TmCuW2O8 (P2/c): calculated and measured properties

### Volume
| source | value | notes |
|---|---|---|
| HSE | 12.18 Å³/atom | calculated |
| r²SCAN | 11.93 Å³/atom | calculated |
| measured | 12.11 Å³/atom | diffraction |